Simulation summary

AlCuRu$_2$ (Pmmm, no. 47) was studied in HSE06, where its volume equals 12.9 Å³/atom. Experiment gives CdO (rocksalt, Fm-3m) a highest zone-centre phonon of 262 cm⁻¹ (infrared measurements). wurtzite CdO was studied in r2SCAN (remark: without LO-TO splitting), where its highest zone-center phonon frequency equals 439 cm-1. Within LC-ωPBE, ZnBeSe$_2$ (R3m, no. 160) (uniaxially strained by +3% along [0001], zero transverse strain) is found to have a theoretical band gap of 7.86 eV. IrSb2 (Fm-3m) was studied in r2SCAN, where its formation energy equals -0.15 eV/atom. Within LDA, TaNbPt (Fmmm) (on the lattice of TaNbCo) is found to have a density of states within about 0.2 eV of the Fermi level of 0.852 states/eV per atom. Within rSCAN, NiPdCaP$_2$ (I$\bar{4}$m2, no. 119) is found to have a density of states within about 0.2 eV of the Fermi level of 0.415 states/eV per atom. Within PET-OMAD-S (machine-learned potential), B$_2$AsBi (P$\bar{4}$m2, no. 115) (remark: without LO-TO splitting) is found to have a highest zone-center phonon frequency of 616 cm-1. Within PET-MAD-S 1.6 (machine-learned potential), AgZr$_2$Si (P4/mmm, no. 123) is found to have a bulk modulus of 115 GPa. YV2Ga2 (I4/mmm) (at 5 GPa) was studied in PBEsol (remark: without LO-TO splitting), where its highest zone-center phonon frequency equals 293 cm-1. Ca$_4$TeSeF$_4$ (Cmmm, no. 65) (biaxially strained by +1% in the (001) plane) was studied in HSE06, where its longest distance from F to its first shell of neighbours equals 2.346 Å and its strain normal to the (001) plane equals -0.790 %. Zn5CdS4Te2 (Cm) was studied in AK13, where its mean electron effective mass equals 0.25 m_e. Within PET-OMAD-S (machine-learned potential), InCuSTe (I2$_1$2$_1$2$_1$, no. 24) (remark: without LO-TO splitting) is found to have a highest zone-center phonon frequency of 280 cm-1.